First-principles data

DFT-r2SCAN gives a neutral Al vacancy (V_{Al}) (next to 6 Al, 4 Cu and 1 Ni) in CoNiCu2Al6 [#156] (30-atom supercell) a density of states N(E) averaged over approximately E_F ± 0.4 eV of 0.309 states/eV per atom.
AM05 gives a neutral Ge-on-Te antisite (site 3 of 3) in PbGe3Te4 [Cm] (24-atom cell) a calculated largest energy gap near the Fermi level of 0.262 eV and a calculated energy of the lowest unoccupied state relative to the highest occupied state of 0.000 eV.
DFT-PBE gives Mn3Ir(0001) [#194] (film 5.9 angstroms in thickness) (remark: doubtful) a work function Φ of 4.8 eV.
DFT-PBE gives GaN(10-10) (film 11.2 angstroms in thickness) a ⟨d_NN⟩ of 1.911 Å, a z_max − z_min of the slab's atomic positions of 9.256 Å and a closest atom–atom distance of 1.827 Å.
DFT-PBE gives a neutral Pt-on-Ca antisite in CaPt3O4 [Pm-3n] (32-atom cell, from the pure elements) a ΔE_f of 8.9 eV.
optB88-vdW predicts that PtF4 [Fdd2] (remark: doubtful: it relaxed to a cell whose proportions differ from the given one's by over 8%) has a cell volume per atom of 13 Å³/atom. Experiment gives it a volume of 12.71 Å³/atom (293 K, diffraction).
DFT-PBE predicts that the (111) surface of L12 AuCu3 [Pm-3m] (6.6 Å film) (remark: doubtful) has a density of states N(E) averaged over approximately E_F ± 0.2 eV of 0.530 states/eV per atom.
DFT-PBE predicts that Bi on the Ge site (Bi_{Ge}) in FeNi2Ge [#123] (25% Bi doping) (remark: not the ground state) has a density of states N(E) averaged over approximately E_F ± 0.4 eV of 0.890 states/eV per atom, a spin polarisation near the Fermi level of -44.24 %, a net magnetic moment of the simulation cell (spin only) of 9.232 μ_B and a max. atomic spin moment m_s of 2.115 μ_B.
DFT-PBE predicts that PdNiGeSi [#26] has a cell volume per atom of 14 Å³/atom.
DFT-r2SCAN predicts that Nb on the Zr site (Nb_{Zr}) in ZrTi2N3 [#164] (11.1% Nb doping) has a density of states N(E) averaged over approximately E_F ± 0.4 eV of 0.388 states/eV per atom.
DFT-PBE predicts that Nb on the W site (Nb_{W}) in a sheet of WSeTe (14.3% Nb doping) (remark: doubtful) has a work function Φ of 4.7 eV.
DFT-PBEsol gives Sb on the Si site (Sb_{Si}) in hR3-CaSi2 (-1.2% equibiaxial strain parallel to (0001), Sb doping level 12.5%) a lattice parameter a of 3.764 Å, a unit-cell parameter c of 16.06 Å, an average nearest-neighbor distance at the 3-coordinate dopant site of 2.591 Å and a relative change in mean atomic volume of 2.028 %.
DFT-r2SCAN predicts that a neutral Si vacancy (next to 4 Si and 4 Zr) in ZrSi2 [Cmcm] (54-atom cell) has a mean radial displacement of the defect's first coordination shell (positive outward) of 0.020 Å and a largest displacement of a host atom of 0.084 Å.
DFT-PBE predicts that ZrWSi [#189] (remark: doubtful: it includes the strain energy of another functional's geometry) has an enthalpy of formation of -0.5 eV/atom.
DFT-PBEsol predicts that alpha-AgGaO2 has a lattice parameter a of 2.987 Å, a unit-cell parameter c of 18.55 Å, a mass per unit volume of 7.285 g cm⁻³, a ⟨d_NN⟩ of 2.019 Å and a closest atom–atom distance of 1.997 Å. In the lab, it shows a = 2.989, c = 18.534 Å (3-layer polytype, powder).
PBE+D3(BJ) predicts that the (010) surface of GaAlN2 [Cm] (7.9 Å film) has a calculated direct band gap of 2.071 eV.